DFT results

Compound, Symmetry, System, Method, Remark, Result, experimental value
orthorhombic In3SbBi2, "Pmm2, orthorhombic", "biaxial ε∥ = +2%, (001) plane", DFT-PBE, doubtful, DOS within ~0.4 eV of EF 0.337 states/eV per atom, -
C40 TaSi2, -, "biaxial ε∥ = -0.75%, (11-20) plane", DFT-PBEsol, -, theoretical bandgap energy 0.00 eV, "unstrained TaSi2 (P6422): band gap = 0 eV (a metal, no gap)"